Calculated properties

Hf2SnGeO8 (Cmmm) by MACE-MPA-0 (machine-learned potential) → cell volume per atom 11.9 Å³ per atom
Co3NiIn12 (Amm2, no. 38) by r²SCAN → cell volume per atom 20.7 Å³ per atom
GeP (P-3m1, no. 164) by r²SCAN+D3(BJ) (remark: doubtful: it relaxed to a cell whose proportions differ from the given one's by over 8%) → cell volume per atom 21.7 Å³ per atom [lab value: GeP (C2/m): volume 20.75 Å³/atom (90 K, diffraction)]
ZrNb6C2N5 (Imm2, no. 44) by r²SCAN → cell volume per atom 11.1 Å³ per atom
In3Al2P4Sb (R3m) by r²SCAN → cell volume per atom 25.3 Å³ per atom
Co2B (I4/mcm, no. 140), uniaxial [110] strain of +0.5% by PET-OMat-S (machine-learned potential) → cell volume per atom 8.7 Å³ per atom [lab value: unstrained Co2B (I4/mcm): volume 8.85 Å³/atom (diffraction)]
orthorhombic NdGaO3 by PBEsol → cell volume per atom 11.4 Å³ per atom [lab value: volume 11.44 Å³/atom (diffraction)]
TaNbFe (Fmmm, no. 69) by SevenNet-l3i5 (machine-learned potential) → cell volume per atom 15.9 Å³ per atom
CuCN2 (P63/mmc, no. 194) by r²SCAN → cell volume per atom 10.1 Å³ per atom [lab value: CuCN2 (Cmcm): volume 10.86 Å³/atom (diffraction)]
NbCoCu4 (F-43m, no. 216), -3% isotropic strain within the (001) plane by SevenNet-l3i5 (machine-learned potential) → cell volume per atom 12.4 Å³ per atom
ordered V2Al0.5Ga0.5 (Cmmm, no. 65) by PBEsol → cell volume per atom 13.6 Å³ per atom
Pd7AuIn4 (P-6m2, no. 187) by PBEsol → cell volume per atom 16.6 Å³ per atom
Cs2GeCl3Br (I4mm) by r²SCAN → cell volume per atom 35.3 Å³ per atom
Mg2PbCl6 (P-31m), +1.5% biaxial strain in the (0001) plane by PET-OMAD-S (machine-learned potential) → cell volume per atom 25.0 Å³ per atom
Zr2TiWSi4 (Pm), +1.5% biaxial strain in the (001) plane by r²SCAN → cell volume per atom 16.2 Å³ per atom
Ba2SnTiO6 (P4/mmm), started as Pmm2 by WC → cell volume per atom 13.5 Å³ per atom